{"compound": "hexagonal Ca3CrN3 (10-11)", "space_group": "P63/m", "system": "spin-paired calculation", "method": "DFT (r2SCAN)", "surface energy per unit area [J/m^2]": 1.05}
{"compound": "tetragonal HgZn4S5", "space_group": "I-4", "method": "DFT (r2SCAN)", "magnetization M [μB/atom]": 0.00}
{"compound": "rhombohedral NiTeO3 (nickel tellurite)", "space_group": "R-3", "method": "r²SCAN+U", "bulk modulus B [GPa]": 29}
{"compound": "Th2O2S", "space_group": "P-3m1", "system": "(10-13) surface", "method": "DFT (r2SCAN)", "surface energy per unit area [J/m^2]": 1.11}
{"compound": "orthorhombic Ta29AsN50", "space_group": "Amm2", "system": "point defect V_N^0, N-rich limit", "method": "DFT (r2SCAN)", "defect formation enthalpy ΔHf [eV]": 1.30}
{"compound": "monoclinic Rb3Sc8S12", "space_group": "P2/m", "method": "DFT (r2SCAN)", "magnetization M [μB/atom]": 0.00}
{"compound": "CsGaS2-mC16", "space_group": "C2/c", "method": "the study of doping limits (r²SCAN+rVV10, against HSE06's band edges)", "p-type Fermi-level pinning energy above the valence-band maximum [eV]": 0.02}
{"compound": "rhombohedral SeO3 (selenium trioxide)", "space_group": "R-3", "method": "r²SCAN+rVV10", "mean atomic volume [Å³/atom]": 11.5, "experiment": "SeO3 (P-421c): volume 15.32 Å³/atom (diffraction)"}
{"compound": "tetragonal SiC2 (silicon dicarbide)", "space_group": "P41212", "method": "hybrid DFT (HSE06)", "formation enthalpy [eV atom⁻¹]": 0.23}
{"compound": "orthorhombic Cs2AgCl3", "space_group": "Pnma", "method": "r²SCAN+rVV10", "electron effective mass m* [m₀]": 0.47}
{"compound": "orthorhombic RbB4CN3", "space_group": "Pccn", "system": "point defect V_N^0, N-rich limit", "method": "DFT (r2SCAN)", "defect formation enthalpy ΔHf [eV]": 7.14}
{"compound": "hexagonal VRe3N2", "space_group": "P-6m2", "method": "DFT (r2SCAN)", "elastic shear modulus [GPa]": 243, "modulus of elasticity [GPa]": 605}
{"compound": "cubic LiZnTi4O8", "space_group": "F-43m", "method": "DFT (r2SCAN)", "bulk modulus B [GPa]": 157}
{"compound": "orthorhombic Ti2W2C3", "space_group": "Cmmm", "method": "DFT-PBEsol", "computed bandgap energy [eV]": 0.00}
{"compound": "rhombohedral AuInO2", "space_group": "R-3m", "system": "compare: mixture", "method": "BEEF-vdW", "E_f (BEEF-vdW) [eV atom⁻¹]": -0.998, "BEEF-vdW ensemble spread in E_form [eV atom⁻¹]": 0.183, "ensemble error estimate for the energy with respect to the mixture of competing phases [meV/atom]": 53, "fraction of the ensemble in which it is lower in energy than the mixture of competing phases [%]": 52}
{"compound": "monoclinic Sc3Ti3N5", "space_group": "C2/m", "method": "DFT-PBEsol", "mean atomic volume [Å³/atom]": 11.1}
{"compound": "rhombohedral Sc2TaS6", "space_group": "R-3", "method": "r²SCAN+D4", "elastic shear modulus [GPa]": 17, "modulus of elasticity [GPa]": 45}
{"compound": "La4FeIr5", "space_group": "C2/m", "method": "DFT (r2SCAN)", "maximum local magnetic moment [μB]": 3.02, "spontaneous magnetization [T]": 0.00, "abs((N_↑ − N_↓)/(N_↑ + N_↓)) at EF [%]": 0.00, "FM stabilisation energy against the most favourable competing order [meV per magnetic atom]": -13}
{"compound": "orthorhombic AgTa2Se4", "space_group": "Pmm2", "method": "DFT (r2SCAN)", "mean atomic volume [Å³/atom]": 24.3}
{"compound": "monoclinic CeZr3C2N2", "space_group": "P21/m", "method": "r²SCAN, for its lowest face", "surface formation energy per unit area [J/m^2]": 0.89, "WF [eV]": 1.78}
{"compound": "alpha-Mg2V2O7", "space_group": "P21/c", "method": "DFT (r2SCAN)", "crystallographic density Dx [g/cm³]": 3.39, "E_hull (compound itself excluded from the hull) [meV/atom]": -10, "atomization energy per atom [eV atom⁻¹]": 5.75, "experiment": "Mg2V2O7 (triclinic, P-1): density 3.26 g/cm³ (calculated from unit cell, X-ray)"}
{"compound": "rhombohedral La3AsS3 (21-31)", "space_group": "R3c", "method": "DFT (r2SCAN)", "remark": "may be polar", "surface energy per unit area [J/m^2]": 0.89}
{"compound": "trigonal Ta2V4O9", "space_group": "P-3c1", "method": "hybrid DFT (HSE06)", "computed bandgap energy [eV]": 2.26}
{"compound": "TiTa2", "space_group": "P42/mnm", "system": "(111) surface", "method": "DFT (r2SCAN)", "surface energy per unit area [J/m^2]": 2.43}
{"compound": "monoclinic NaMg16Zn15HTe31 (100)", "space_group": "Cm", "method": "DFT (r2SCAN)", "surface energy per unit area [J/m^2]": 0.34}
{"compound": "ZnTaNbO6", "space_group": "P21212", "method": "hybrid DFT (HSE06)", "computed bandgap energy [eV]": 5.08}
{"compound": "tetragonal YIr4B4", "space_group": "P42/n", "method": "DFT (r2SCAN)", "crystallographic density Dx [g/cm³]": 13.07, "E_hull (compound itself excluded from the hull) [meV/atom]": -16, "atomization energy per atom [eV atom⁻¹]": 7.00, "N(EF) [per eV per atom]": 0.24}
{"compound": "rhombohedral InSb (indium antimonide)", "space_group": "R-3m", "method": "r²SCAN+rVV10", "crystallographic density Dx [g/cm³]": 5.79, "E_hull (compound itself excluded from the hull) [meV/atom]": 109, "atomization energy per atom [eV atom⁻¹]": 2.81, "N(EF) [per eV per atom]": 0.39, "experiment": "InSb (F-43m): density 5.78 g/cm³ (300 K); InSb (zincblende, F-43m): cohesive energy 2.79 eV per atom (heat of atomization at 298 K, from thermochemical data)"}
{"compound": "monoclinic YZrRe2Os2 (110)", "space_group": "C2/m", "method": "DFT (r2SCAN)", "surface energy per unit area [J/m^2]": 2.48}
{"compound": "ZnNi9O10", "space_group": "P-1", "method": "hybrid DFT (HSE06)", "magnetization M [μB/atom]": 0.10}
{"compound": "AgBiNiTeO6", "space_group": "Pc", "method": "r²SCANh", "computed bandgap energy [eV]": 3.07}
{"compound": "tetragonal LaFeOsSi2", "space_group": "I-4m2", "method": "DFT (r2SCAN)", "mean E_vac for a set of vacancies [eV]": 2.17}